DFT results

Q: What does HSE06@PBE give for layered LiO2Rh (space group R-3m, no. 166) ((0001) biaxial strain, ε = -3%) (remark: doubtful: the step to a band edge, which was taken from another method's bands, may not hold here)?
A: The calculated direct gap Eg,dir is 3.240 eV.

Task: estimate the GW (G₀W₀@PBEsol) result for In2ScN3 (space group P-3m1).
Answer: calculated direct gap Eg,dir 1.896 eV

Q: What does PBEsol give for B1 MgTe?
A: The calculated direct gap Eg,dir is 2.240 eV.
Experimentally, MgTe (F-43m) has a band gap of 3.5 eV (quoted in the Experimental column of Table 1).

Task: estimate the HSE06@PBE result for rock-salt PbSe (space group Fm-3m) (+4.5% uniaxial strain along [001]).
Answer: calculated direct gap Eg,dir 0.617 eV
Measurements on unstrained PbSe (rocksalt, Fm-3m) find a smallest direct gap of 0.29 eV (300 K).

Task: estimate the PBEsol+D3(BJ) result for rhombohedral ordered GaSe0.5S0.5 (space group R3m, no. 160).
Answer: calculated direct gap Eg,dir 1.137 eV

Task: estimate the B3LYP result for trigonal CuS2Sc (space group P3m1, no. 156) (uniaxial strain ε = +1.6% along [0001]).
Answer: calculated direct gap Eg,dir 2.838 eV
Experiment gives unstrained CuS2Sc (P3m1) a smallest direct gap of 2.3 eV (optical absorption).

Q: What does PBE give for K3BrO (space group Pm-3m)?
A: The calculated direct gap Eg,dir is 0.949 eV.

Task: estimate the PBE result for w-BN (space group P63mc, no. 186).
Answer: calculated direct gap Eg,dir 8.214 eV
Measurements on BN (hexagonal (h-BN), P63/mmc) find a smallest direct gap of 6.4 eV (film, 300 K, photocurrent spectroscopy).

Q: What does B3LYP give for trigonal ordered Sc0.5Ga0.5N (space group P3m1, no. 156)?
A: The calculated direct gap Eg,dir is 3.949 eV.

Q: What does PBEsol give for cubic AgCl6Cs2Sb ((111) biaxial strain, ε = +1.2%)?
A: The calculated direct gap Eg,dir is 2.239 eV.

Task: estimate the PBE result for tetragonal ordered In0.5Al0.5P (space group P-4m2, no. 115) (uniaxial strain ε = -0.8% along [110]).
Answer: calculated direct gap Eg,dir 1.561 eV
In the lab, In0.5Al0.5P (zincblende random alloy, F-43m) shows a smallest direct gap of 2.6 eV (film, low-temperature optical absorption).

Task: estimate the r2SCAN+D3(BJ) result for NaCl-type MgSe.
Answer: calculated direct gap Eg,dir 3.593 eV
Experiment gives MgSe (zinc blende, F-43m) a band gap of 4.05 eV (300 K).

Task: estimate the PBEsol result for hexagonal diamond Si.
Answer: calculated direct gap Eg,dir 0.963 eV
Measurements on Si (Fd-3m) find a smallest direct gap of 3.5 eV (single crystal, approximate).

Q: What does GW (G₀W₀@LDA) give for alpha-MgH2 (space group P42/mnm) (+6.75% shear strain between [001] and [100])?
A: The calculated direct gap Eg,dir is 6.226 eV.

Task: estimate the PBE result for rock-salt OSr (under an applied pressure of 12 GPa).
Answer: calculated direct gap Eg,dir 3.282 eV
Experiment gives OSr (NaCl type, Fm-3m) at ambient pressure a smallest direct gap of 5.79 eV (single crystal, 2 K, direct gap at X point).

Q: What does GW (G₀W₀@PBE) give for cubic CsF3Hg (space group Pm-3m, no. 221) (fixed CsCdF3 cell)?
A: The calculated direct gap Eg,dir is 5.371 eV.